Calculated properties

PBEsol predicts that a (100) film of Ta7Mo (about 9 Å thick ({110} on the underlying cubic axes), with W for the outermost Mo) has an electronic density of states near the Fermi level (within about 0.2 eV) of 1.139 states/eV per atom.
WC predicts that CsNaCuP (P21/m) has a direction-averaged hole mass mh (harmonic mean) of 1.006 mₑ.
SevenNet-l3i5 (machine-learned potential) predicts that a neutral Ni vacancy in NbNi2Sn (Fm-3m) (32-atom cell, from the pure elements) has an E_f of 0.11 eV.
PBEsol gives WTi2O6 (10-10) (P-31m) (12.9 Å film) (remark: doubtful: the cell isn't fully relaxed) an electronic density of states near the Fermi level (within about 0.2 eV) of 0.658 states/eV per atom, a spin polarization around the Fermi energy of -0.19 % and a maximum spin magnetic moment on a single atom of 0.339 μB.
r2SCAN predicts that the (100) surface of Ag3AsSe4 (Pmn21) (15.9 Å film) has a specific surface energy of 0.28 J m-2.
MACE-MPA-0 (machine-learned potential) predicts that Fe11Si (Cmmm) has a min. optical phonon freq. at Γ (imag. as negative) of 141.7 1/cm.
SCAN+rVV10 gives Sn substituting for V in A15 V3Pd (Pm-3n) (1 in 24) (remark: doubtful: it includes the strain energy of another functional's geometry) a substitutional energy of 0.09 eV.
HSE06 predicts that the point defect Cl_Se (site 1 of 2) in Zr6C2NSe3 (C2/m) (1 in 9) has a substitutional energy of 0.63 eV.
HSE06 predicts that Cs2NiCl5 (I4mm) has a mean atomic volume of 34.6 Å3/atom.
BEEF-vdW predicts that La2ZnCd2Ga2 (Cm) (remark: doubtful: it includes the strain energy of another functional's geometry) has a La2Zn3Ga2–La2Cd3Ga2 mixing energy (C2/m endmembers as reference) of -3.386 meV/atom.
HSE06 predicts that PbGeTeO6 (11-20) (P312) (10.2 Å film) has a specific surface energy of 0.89 J m-2.
HSE06 predicts that a neutral In-on-Ga antisite (site 2 of 2) in In3Ga2Al2P7 (R3m) (42-atom cell, from the pure elements) (remark: doubtful: it includes the strain energy of another functional's geometry) has an E_f of 0.27 eV.
In experiments on undoped ZnGeAs2 (chalcopyrite, I-42d), the band gap is 1.15 eV (300 K). r2SCAN predicts that Bi substituting for As in chalcopyrite ZnGeAs2 (I-42d) (1 in 16) has a calculated widest gap in the density of states around EF of 0.415 eV and a calculated HOMO-LUMO gap of 0.415 eV.
HSE06 predicts that TiRu4Ge3 (100) (I4/mmm) (10.6 Å film) (remark: doubtful) has an electronic density of states near the Fermi level (within about 0.2 eV) of 0.352 states/eV per atom.
r²SCAN-L gives P substituting for O (site 1 of 2) in Pb2SeO4F2 (C2/c) (1 in 16) a net μ_spin per cell of 1 μB and a maximum spin magnetic moment on a single atom of 0.386 μB.
SevenNet-l3i5 (machine-learned potential) predicts that Hf4Co2Ni2Si5Ge3 (Cm) has an enthalpy of formation of -0.54 eV/atom.
DD-r²SCANH gives the point defect Mn_Fe in Mg2FeTaO6 (R3) (1 in 4) (remark: not the ground state) a calculated HOMO-LUMO gap of 2.752 eV, a net μ_spin per cell of 19 μB and a maximum spin magnetic moment on a single atom of 4.146 μB.
r2SCAN predicts that Cl substituting for S (site 2 of 5) in Pb8S5Se3 (Pm) (1 in 10) has a substitutional energy of -0.09 eV.
r2SCAN predicts that TaZn3 (P4/mmm) has an electronic density of states near the Fermi level (within about 0.4 eV) of 0.232 states/eV per atom.
In experiments on SnS2 (P-3m1), the band gap is 2.28 eV (single crystal, 300 K, indirect, XPS and IPES). DD-r²SCANH predicts that 2H-SnS2 (P-3m1) has a calculated widest gap in the density of states around EF of 2.604 eV and a calculated HOMO-LUMO gap of 2.604 eV.
MACE-MPA-0 (machine-learned potential) gives BaMn3As3 (0001) (P63/m) (10.2 Å film) a specific surface energy of 0.89 J m-2.
r²SCAN+SOC gives CaLaPt4In2 (11-20) (P-6m2) (11.5 Å film) an electronic density of states near the Fermi level (within about 0.2 eV) of 0.406 states/eV per atom.
r2SCAN gives Sr2ZnPAs (110) (Cmc21) (4.1 Å film) an IP of 3.18 eV.
r²SCAN+rVV10 predicts that Ti2CSb (11-20) (R-3m) (8.0 Å film) has an electronic density of states near the Fermi level (within about 0.2 eV) of 0.648 states/eV per atom.
vdW-DF2 gives the point defect La_Sr (next to 5 Ga and 2 Ge) in Sr4Ga3Ge (Pmm2) (1 in 16) a substitutional energy of -0.12 eV.
vdW-DF2 predicts that V2FeCoPtNi3 (Imm2) has a net magnetization of 0.65 μB/atom.
r2SCAN predicts that the point defect V_O[0] in Zr3GaO (Cmcm) (30-atom cell) has an electronic density of states near the Fermi level (within about 0.4 eV) of 0.607 states/eV per atom.
HSE06 predicts that Nb5Mo3 (110) (P4/mmm) (6.8 Å film) (remark: doubtful) has an electronic density of states near the Fermi level (within about 0.2 eV) of 0.760 states/eV per atom.
HSE12s gives CrRh2 (010) (Cmcm) (6.8 Å film) (remark: doubtful: it includes the strain energy of another functional's geometry) a specific surface energy of 2.74 J m-2.
r2SCAN gives Zr8Ni3Au (C222) an electronic density of states near the Fermi level (within about 0.4 eV) of 1.099 states/eV per atom.
HSE03 predicts that TiMoAl2 (010) (Imm2) (12.6 Å film) has a calculated bandgap energy of 0.00 eV.
Measurements on GaSe (P-6m2) find a band gap of 2.0 eV (300 K). BEEF-vdW predicts that GaSe (P-6m2) has a calculated widest gap in the density of states around EF of 0.944 eV and a calculated HOMO-LUMO gap of 0.944 eV.